Calculated properties

formula & space group & system & method & remark & mean atomic volume [Å^3/atom] & observed \\
\hline
ZnTe & P6422 & - & PBEsol & - & 25 & ZnTe (F-43m): volume 28.22 Å³/atom (diffraction) \\
L12 FePd$_{3}$ & - & pressurized to 7.5 GPa & r2SCAN+rVV10 & - & 14 & - \\
Au1 In1 N2 Zr4 & #187 & - & PBEsol & - & 17 & - \\
Zr2CoSi2 & C2/m & +1.6% uniaxial strain along [010] & PET-MAD-S 1.6 (machine-learned potential) & - & 16 & - \\
Hf1 N1 Nb2 & #129 & - & r2SCAN & - & 15 & - \\
TaAsO5 & P4/nmm & -1.2% uniaxial strain along [110] & r2SCAN+rVV10 & - & 13 & - \\
ordered K$_{0.5}$Rb$_{0.5}$SrBi & #99 & - & vdW-DF2 & - & 49 & - \\
Sr3Ti2SnO9 & P-3m1 & - & rigid-ion Morse (force field) & - & 13 & - \\
Mo1 Nb1 Si4 & #123 & - & HSE06 & - & 14 & - \\
LaYGa2Ge2 & P-3m1 & - & PET-OMat-S (machine-learned potential) & doubtful: this method may have relaxed the cell to another structure than the given one & 23 & - \\
CO2 & R-3m & at 6 GPa & LDA & - & 10 & CO2 (Pa-3) at ambient pressure: volume 14.82 Å³/atom (150 K, diffraction) \\
Al1 Cu1 Pd1 Rh1 & #216 & pressurized to 3 GPa & HSE06 & - & 13 & - \\
B5 N4 Sb1 & #119 & - & SevenNet-l3i5 (machine-learned potential) & - & 8 & - \\
Mn1 S4 V2 & #2 & - & r2SCAN & not the ground state & 17 & - \\
Ga2 S5 & #12 & - & r2SCAN+D4 & - & 21 & - \\
In5N3As2 & R3m & - & PET-OMat-S (machine-learned potential) & - & 21 & - \\
Sn5Ge4Pb3 & P3m1 & - & PBEsol & - & 32 & - \\
Mo4 Ta1 W1 & #65 & - & PET-OMat-S (machine-learned potential) & - & 16 & - \\
Cu1 Pd2 Ti1 & #139 & - & rev-vdW-DF2 & - & 14 & - \\
As2 Ni2 Zr1 & #164 & - & PET-OMat-S (machine-learned potential) & - & 16 & - \\
Bi2 Lu3 O6 Sb1 & #12 & - & r2SCAN & - & 17 & - \\
ordered GaTa$_{0.5}$Nb$_{0.5}$O$_{4}$ & #65 & - & r2SCAN & - & 11 & - \\
B2 barium telluride & - & pressurized to 6 GPa & r2SCAN & - & 33 & BaTe (Fm-3m) at ambient pressure: volume 42.62 Å³/atom (diffraction) \\
La1 Pt1 Sb1 & #186 & - & AM05 & - & 25 & - \\